First-principles data

DFT (PBE) predicts that a (11-20)-oriented A-type lanthana surface (5.9 Å film) has an ionisation energy of 3.66 eV.
PBE+D3(BJ) gives an atomically thin sheet of ordered GaTe0.5Se0.5 in R3m (3 layers) an average nearest-neighbor distance of 2.512 angstrom, a thickness between the outermost atoms of 21.01 angstrom and a mean interlayer d-spacing of 8.058 angstrom.
r²SCAN+D3(BJ)-ATM gives HfGe2TiO8 in I-4 an atomic volume of 9.8 Å3/atom.
PET-MAD-S 1.6+D3(BJ) (machine-learned potential) predicts that Sn_Ga (site 2 of 5) in ordered GaP0.8As0.2 in Cm (1 in 15) has a ΔE_sub of 1.12 eV.
PET-OMat-S+D3(BJ) (machine-learned potential) predicts that the (110) surface of zinc-blende GaSb in F-43m (13.0 Å film) has a surface energy per unit area of 0.67 J/m².
DFT (PBEsol) gives rutile vanadium dioxide an atomic volume of 9.6 Å3/atom. Measurements on it find a volume of 9.77 Å³/atom (diffraction).
PBE+D3(BJ) predicts that Si2CO2 in I-4m2 has a static dielectric constant of 6.8.
DFT (PBEsol) predicts that neutral V_Si in Zr3Cu4Si2 (zirconium copper silicide) in P31m (27-atom cell) has a DOS near E_F (about ±0.4 eV) of 0.530 states/eV per atom.
DFT (PBE) predicts that a (11-20)-oriented HgBe3S2Se2 surface in R3m (3.6 Å film) (remark: doubtful: it includes the strain energy of another functional's geometry) has a surface energy per unit area of 0.17 J/m².
WC gives an atomically thin sheet of Ti2STe2Se (remark: doubtful: it includes the strain energy of another functional's geometry) a ΔE_mix vs. isostructural 2D Ti2SSe3 and 2D Ti2STe3 of 2.258 meV per atom.
vdW-DF-C09 gives α-nickel(II) sulfide a DOS near E_F (about ±0.2 eV) of 0.640 states/eV per atom.
DFT (PBEsol) predicts that the (0001) surface of α-quartz SiO2 in P3121 (7.3 Å film) has a conduction band minimum below the vacuum level of 4.92 eV. Experimentally, SiO2 (amorphous) has an electron affinity of 0.9 eV (298 K).
r²SCAN+D3(BJ)-ATM predicts that an atomically thin sheet of Sn3Se2S4 in P-1 (1 layer) (remark: doubtful: it includes the strain energy of another functional's geometry) has a formation enthalpy of -0.48 eV per atom.
DFT-LDA gives neutral Si_Ge (site 11 of 11) in Ge11Si in P1 (24-atom cell, Si-rich) (remark: doubtful: it includes the strain energy of another functional's geometry) a formation enthalpy of 0.15 eV.
PET-OMAD-S (machine-learned potential) gives CoPtOSe in R3m a frequency of the lowest Γ-point optical mode (negative values denote imaginary frequencies) of 168.7 cm-1.
DFT (PBEsol) predicts that NbMnC (niobium manganese carbide) in Pnc2 has a DOS near E_F (about ±0.4 eV) of 0.703 states/eV per atom, an electron spin polarization in an energy window around E_F of 17.89 % and a largest single-site spin moment (m_max) of 1.481 Bohr magnetons.
DFT-LDA gives Ba substituting for K in KNaTiF6 in F-43m (1 in 4) a net spin magnetisation per cell of 1 Bohr magnetons and a largest single-site spin moment (m_max) of 0.210 Bohr magnetons.
DFT (PBEsol) predicts that neutral In_Sc (site 2 of 2) in YSc2InN4 (yttrium scandium indium nitride) in P2/m (32-atom cell) has a mean radial displacement of the defect's first coordination shell (positive outward) of 0.054 angstrom and a maximum change in position of a host atom of 0.065 angstrom.
PET-MAD-S 1.6 (machine-learned potential) predicts that neutral V_Pb in galena (lead(II) sulfide) (32-atom cell, Pb-rich) has a formation enthalpy of 2.12 eV.
DFT (PBE) gives the (010) face of MnFeB2 (manganese iron boride) in Pmc21 (12.1 Å film) a magnetization M of 0.91 μB per atom.
DFT (PBE) gives Al3InGa4As8 (aluminum indium gallium arsenide) in P3m1 a density of 4.588 g/cm^3, an average nearest-neighbor distance of 2.492 angstrom, a lattice parameter a of 8.170 angstrom, a unit-cell parameter c of 6.724 angstrom, an average distance from In to its 4 nearest neighbors of 2.630 angstrom and an average distance from Al to its 4 nearest neighbors of 2.481 angstrom.
DFT (PBE) gives the (010) surface of AgTlTe in Pnma (7.4 Å film) a conduction band minimum below the vacuum level of 3.72 eV.
DFT (PBEsol) gives Zn_Ga in Sc2GaN3 (scandium gallium nitride) in I4/mmm (1 in 5) a ΔE_sub of 1.30 eV.
DFT (PBEsol) gives a neutral K vacancy (8-fold site) in K2PO3F in Pnma (28-atom cell) (remark: doubtful) a net spin magnetisation per cell of 0.164 Bohr magnetons and a largest single-site spin moment (m_max) of 0.075 Bohr magnetons.
DFT (PBEsol) gives ordered Si0.125Ge0.875 in P3m1 a lattice parameter a of 3.990 angstrom and a unit-cell parameter c of 13.08 angstrom.
DFT (PBE) gives neutral V_Si (site 7 of 7) in Si7C3 in Cm (30-atom cell, Si-rich) a formation enthalpy of -1.09 eV.
DFT (PBE) predicts that Ge_Ga (next to 1 In and 3 Se) in Ga2In2SSe3 in P3m1 (under +1% of biaxial strain in the (0001) plane (on the ordered crystal's own axes), 1 in 8) (remark: doubtful: the moment doesn't fit the electron count, so bands are partly filled on this k-mesh) has a computed electronic gap between occupied and empty levels of 0.000 eV.
rev-vdW-DF2 gives ZrHf2S2Se4 in Cm a hole effective mass (harmonic mean over directions) of 0.329 m_e.
DFT (PBE) predicts that NbW intermetallic in Pm has a DOS near E_F (about ±0.4 eV) of 0.674 states/eV per atom.
SevenNet-l3i5 (machine-learned potential) gives Al4HfZrC5 (aluminum hafnium zirconium carbide) in R3m a formation enthalpy of -0.44 eV per atom.
PBE0@PBE predicts that the (010) surface of Mg2SnO4 in Pbam (14.7 Å film) has a computed E_gap of 5.42 eV.
DFT (PBE) gives MnSnGe (manganese tin germanide) in P4/nmm (remark: not the ground state) a magnetization M of 0.92 μB per atom.